DFT results

Formula & Symmetry & Case & experiment & Functional & Remark & Result \\
\hline
NaAgO & F-43m & +2% biaxial strain in the (001) plane, other dimensions held & - & GGA-PBEsol & - & average nearest-neighbor distance 2.451 Å; smallest first-neighbour distance of sodium 2.451 Å; d$_{max}$ from Na to its first coordination shell 2.451 Å \\
tetragonal AlPb$_{2}$ & I4/mmm & - & - & optB88-vdW & - & DOS within ~0.2 eV of E$_{F}$ 0.585 states/eV per atom \\
monoclinic ReW$_{3}$V$_{4}$Zr$_{4}$ & C2/m & uniaxial strain ∥ [100]: +1% & - & AM05 & doubtful & DOS within ~0.4 eV of E$_{F}$ 0.925 states/eV per atom \\
hexagonal MoWS$_{2}$Se$_{2}$ & P-6m2 & uniaxial strain ∥ [1-100]: -0.75% & - & PBE+D3(BJ) & - & unit-cell edge length a 3.194 Å; c lattice constant 12.47 Å; mass density 7.529 g/cm3; average nearest-neighbor distance 2.461 Å; smallest first-neighbour distance of molybdenum 2.509 Å; d$_{max}$ from Mo to its first coordination shell 2.514 Å \\
tetragonal HgTi$_{2}$O$_{2}$ & P4mm & - & - & GGA-PBE & - & formation energy -1.59 eV/atom \\
tetragonal TlCsGe$_{2}$Cl$_{6}$ & P4/mmm & - & - & GGA-PBEsol & - & mass density 4.170 g/cm3; average nearest-neighbor distance 2.787 Å; unit-cell edge length a 5.164 Å; c lattice constant 10.38 Å; average distance from the Tl site to its 12 nearest neighbors 3.610 Å \\
wurtzite aluminum nitride & - & at a pressure of 3 GPa & AlN (2H, P63mc) at ambient pressure: band gap 6.2 eV (300 K) & GW (G0W0 from PBEsol) & - & calculated band gap 5.75 eV \\
trigonal Al$_{2}$GaN$_{3}$ & P3m1 & P3m1 configuration, 17% heteroatomic pairs & - & r2SCAN+rVV10 & doubtful: it includes the strain energy of another functional's geometry & formation energy -1.40 eV/atom \\
orthorhombic TiNb$_{2}$HfO$_{8}$ & Cmm2 & uniaxial strain ∥ [001]: -3% & - & GGA-PBE & - & calculated band gap 0.00 eV \\
TiGe3O8 & Immm & - & - & DFT-LDA & doubtful & average electron effective mass 1.07 m_e \\
orthorhombic In$_{3}$GaAs$_{3}$Bi & Amm2 & - & - & GGA-PBEsol & - & V/N 29.1 Å³/atom \\
3R-tungsten diselenide & - & at a pressure of 1 GPa & WSe2 (P63/mmc) at ambient pressure: volume 20.26 Å³/atom (diffraction) & PBE+D3(BJ) & - & V/N 19.4 Å³/atom \\
Al3P2As & I-4m2 & - & - & GGA-PBE & - & V/N 21.8 Å³/atom \\
Nb3ZrO8 & I-42m & -1.5% biaxial strain in the (110) plane & - & MACE-MPA-0 (machine-learned potential) & - & V/N 11.3 Å³/atom \\
cubic SnPtMgLi & F-43m & - & - & PET-OMat-S (machine-learned potential) & without LO-TO splitting & ω$_{max}$(Γ) 327 1/cm \\
hexagonal ordered Hg$_{0.5}$Zn$_{0.5}$Se & P6$_{3}$mc & - & - & PET-MAD-S 1.6 (machine-learned potential) & - & VRH shear modulus G 19.29 GPa; Young's modulus (Voigt–Reuss–Hill average) 51.51 GPa; elastic stiffness c11 74.60 GPa; elastic stiffness c12 39.95 GPa; elastic stiffness c13 34.52 GPa; elastic stiffness c33 104.7 GPa \\
orthorhombic Ru$_{2}$LaKO$_{6}$ & Amm2 & +1.5% (001) biaxial strain & - & MACE-MPA-0+D3(BJ) (machine-learned potential) & - & lowest Γ-point phonon frequency excluding acoustic modes (imaginary reported as negative) 91.09 1/cm \\
BaCaO6Sn2 & P4/mmm, no. 123 & - & - & GGA-PBE & doubtful & hole effective mass m$_{h}$* harmonically averaged over directions 2.125 m_e \\
CsKAgInCl6 & P4/nmm & - & - & DFT-LDA & doubtful: it includes the strain energy of another functional's geometry & energy relative to the ordered F-43m structure 34.25 meV per atom \\
C16 FeZr$_{2}$ & - & - & - & DFT-LDA & - & DOS within ~0.2 eV of E$_{F}$ 1.007 states/eV per atom \\
tetragonal platinum monosulfide & - & -3% (100) biaxial strain & - & MACE-MPA-0 (machine-learned potential) & - & elastic strain energy 27.91 meV per atom; average in-plane stress (tensile positive) -8.128 GPa \\
YNbSe2Te2 & P-6m2 & at 4 GPa & - & r2SCAN+D3(BJ) & - & calculated band gap 0.00 eV \\
Ba4HfZr3O12 & Im-3m & +1% biaxial strain in the (001) plane & - & DFT-LDA & doubtful & hole effective mass m$_{h}$* harmonically averaged over directions 1.155 m_e \\
Ag6InSn & Pmm2 & +0.5% biaxial strain in the (100) plane & - & DFT-LDA & - & V/N 18.1 Å³/atom \\